crystal & space group & system & experiment & functional & remark & result \\
\hline
Br3NaSn & Cmc21, No. 36 & +1% biaxial strain in the (010) plane & - & r2SCAN+rVV10 & - & lowest zone-center optical phonon frequency (negative if imaginary) 29.27 cm-1 \\
N3Na & R-3m, No. 166 & - & - & PET-OMat-S (machine-learned potential) & - & mean atomic volume 15 A^3/atom \\
BiSBr & P21/m & +1.6% biaxial strain in the (100) plane, other dimensions held & BiSBr (Pnma): smallest direct gap 2.25 eV (nanostructure, optical absorption) & GW (G0W0 from PBE) & - & calculated direct band gap 2.715 eV \\
PSe2Ti2 & C2/m, No. 12 & - & - & HSE12s & - & electronic DOS in a window of about ±0.4 eV centered on the Fermi energy 0.305 states/eV per atom \\
AlCaGaIr & R3m, No. 160 & - & - & PBEsol & - & Debye temperature from elastic constants 292.0 K \\
TiNbRu2 & P4/mmm & +1.2% shear strain between [100] and [001] & - & PET-OMAD-S (machine-learned potential) & without LO-TO splitting & highest-frequency Γ mode without LO–TO splitting 253 cm-1 \\
MgSrZn4 & P6/mmm, No. 191 & - & - & r²SCAN & - & c-axis resistivity scaling figure of merit (ρ0λ) 62.50 10⁻¹⁶ Ω m² \\
NbCoMo4 & Cmm2 & - & - & PBEsol & - & mean atomic volume 15 A^3/atom \\
BaNi2O8Sr5 & C2, No. 5 & - & - & PBEsol & - & ΔEf -2.2 eV per atom \\
Bi4As2Se3 & P-3m1 & - & - & SevenNet-l3i5+D3(BJ) (machine-learned potential) & - & mean atomic volume 27 A^3/atom \\
AlIn2NSb2 & P3m1, No. 156 & at 2 GPa & - & r²SCAN & - & calculated band gap 0.0 eV \\
Ag2BMg2Pt4 & I4/mmm, No. 139 & - & - & PBEsol & without LO-TO splitting & highest-frequency Γ mode without LO–TO splitting 675 cm-1 \\
HgGaSSe & R3m & - & - & rVV10 & - & ΔEf -0.2 eV per atom \\
Cu2HfRh4Zr5 & I4mm, No. 107 & +1.5% biaxial strain in the (110) plane & - & PET-OMat-S (machine-learned potential) & without LO-TO splitting & highest-frequency Γ mode without LO–TO splitting 199 cm-1 \\
GaMg4Zn & I422, No. 97 & - & - & PBEsol & - & bulk modulus 48 GPa \\
AsClMg4Se2 & I4/mmm, No. 139 & - & - & r2SCAN+rVV10 & - & ΔEf -1.3 eV per atom \\
CrAu3 & Pm-3m & - & - & HSE03 & not the ground state & mean atomic volume 17 A^3/atom \\
ordered PbS0.25Se0.75 & Pmmm, No. 47 & - & - & HSE06 & - & bulk modulus 52 GPa \\
AlGaP2 & P-4m2 & 1 + 1 superlattice & - & PBEsol & - & direction-averaged lattice contribution to the thermal conductivity at room temperature 47.01 W/(m·K); κph(300 K) perpendicular to the c axis 49.48 W/(m·K); c-axis lattice thermal conductivity at room temperature 42.09 W/(m·K); lattice thermal conductivity (κxx + κyy + κzz)/3 at room temperature with one isotope per element 48.13 W/(m·K) \\
CdHg3STe3 & R3m, No. 160 & - & - & PET-MAD-S 1.6 (machine-learned potential) & - & bulk modulus 42 GPa \\
AlCa2O6Ta & Fm-3m, No. 225 & - & - & r2SCAN+rVV10 & - & mean atomic volume 11 A^3/atom \\
AgAlS3Zn & Cm, No. 8 & - & - & r2SCAN+D4 & - & direction-averaged hole mass mh (harmonic mean) 1.263 m₀ \\
NiCuAs2 & P-3m1 & - & - & GAM & - & mean atomic volume 16 A^3/atom \\
Ag2GaZr & I4/mmm, No. 139 & - & - & PBEsol & - & directionally averaged resistivity–mean free path product 15.29 10⁻¹⁶ Ω m²; ρλ figure of merit for basal-plane transport 16.07 10⁻¹⁶ Ω m²; c-axis resistivity scaling figure of merit (ρ0λ) 13.95 10⁻¹⁶ Ω m²; Voigt-Reuss-Hill Poisson ratio ν_VRH 0.401; polycrystalline longitudinal sound velocity 4.140 km/s; transverse sound velocity vt of the polycrystalline aggregate 1.686 km/s \\
GaSb4Y2 & P-4m2, No. 115 & - & - & PBEsol & doubtful & intrinsic resistivity at 300 K 28 uOhm cm \\
Bi2FO4Sc & C2/m, No. 12 & - & - & PBEsol & - & electron effective mass m* 0.39 m₀ \\
Ag2Ba2S2Se & C2/m, No. 12 & -1.5% biaxial strain in the (001) plane & - & PBEsol & - & calculated band gap 0.9 eV \\
LiSiSr & P63/mmc, No. 194 & - & - & HSE06 & - & ΔEf -0.2 eV per atom \\
Ba2CrO6Sb & Fm-3m, No. 225 & +1.5% biaxial strain in the (111) plane, other dimensions held & - & PBEsol+DMFT & - & calculated band gap 2.0 eV \\
ReRh2 & Cmcm & at 2.5 GPa & - & PET-OMat-S (machine-learned potential) & - & lowest zone-center optical phonon frequency (negative if imaginary) 91.66 cm-1 \\
La2CrMoO8 & C2 & +3% uniaxial strain along [001], other dimensions held & - & HSE06 & - & largest atomic spin magnetic moment 1.676 Bohr magnetons \\
Al3CuIrNi & P4mm, No. 99 & - & - & r²SCAN & - & ΔEf -0.7 eV per atom \\